Calculations on BaHfInSi₂ (space group #65) (at 1.5 GPa) with PET-MAD-S 1.6 (machine-learned potential) yield a volume of 23.5 Å³/atom.

Calculations on Al₃NPSb (space group #156) with DFT-PBEsol yield a volume of 18.9 Å³/atom.

With DFT-PBE, we obtain for Ru5Pt3Ag2 (space group Cmmm) (+1.5% uniaxial strain along [100]) a volume of 15.1 Å³/atom.

With DFT-PBE, we obtain for PbTiN₂ (space group #166) a volume of 13.2 Å³/atom.

Calculations on Si₂CGe (space group #156) (+0.8% uniaxial strain along [11-20]) with DFT-PBEsol yield a volume of 15.1 Å³/atom.

Calculations on H2PbAlO2F3 (space group P-1) with CHGNet 0.3.0 (machine-learned potential) yield a volume of 11.5 Å³/atom. As measured, it has a volume of 11.03 Å³/atom (diffraction).

Calculations on Cu₃NbSe₂S₂ (space group #35) with DFT-r2SCAN yield a volume of 21.7 Å³/atom.

With DFT (LDA), we obtain for TaNbN₂ (space group #44) (+3% biaxial strain in the (001) plane) a volume of 11.0 Å³/atom.

Calculations on HgZnS2 (space group P63mc) with DFT-r2SCAN yield a volume of 22.6 Å³/atom.

Calculations on InGaAl3N5 (space group R3m) (+1% biaxial strain in the (0001) plane) with DFT-PBE yield a volume of 12.1 Å³/atom.

With SevenNet-l3i5 (machine-learned potential), we obtain for W6MoN7 (space group Cm) (+0.5% uniaxial strain along [010]) a volume of 10.4 Å³/atom.

With DFT-PBE, we obtain for InAl₃As₄ (space group #160) (-0.8% biaxial strain in the (0001) plane) a volume of 24.7 Å³/atom.

With AM05, we obtain for PbSi₅Ge₆ (space group #156) (+2% uniaxial strain along [0001]) a volume of 23.2 Å³/atom.

With MS2, we obtain for ThCr2Si2-type SrPd₂Sb₂ (space group #139) a volume of 23.3 Å³/atom.

With DFT-PBE, we obtain for Co7GeSi (space group P3m1) a volume of 11.1 Å³/atom.

Calculations on MgNiS₂ (space group #227) with DFT (LDA) yield a volume of 14.6 Å³/atom.

With DFT-PBEsol, we obtain for InSbS2 (space group P-6m2) a volume of 25.3 Å³/atom.

With DFT-r2SCAN, we obtain for Zn₂SSe (space group #156) a volume of 21.1 Å³/atom.

With DFT-PBE, we obtain for Ca₂Mn₂N (space group #123) (-1% biaxial strain in the (001) plane) a volume of 18.9 Å³/atom.

With DFT-r2SCAN, we obtain for Hf₃Nb₃Al₂C₄ (space group #156) (at 4 GPa) a volume of 14.0 Å³/atom.

Calculations on ZnP4 (space group P41212) with DFT-PBEsol yield a volume of 17.7 Å³/atom.

With DFT-PBE, we obtain for BaCaZr₂O₆ (space group #38) a volume of 14.8 Å³/atom.

With PET-MAD-S 1.6 (machine-learned potential), we obtain for ScInN₂ (space group #166) (-0.8% uniaxial strain along [0001]) a volume of 11.8 Å³/atom.

Calculations on TaNb₄N₅ (space group #38) (-1.6% biaxial strain in the (001) plane) with PET-MAD-S 1.6 (machine-learned potential) yield a volume of 10.6 Å³/atom.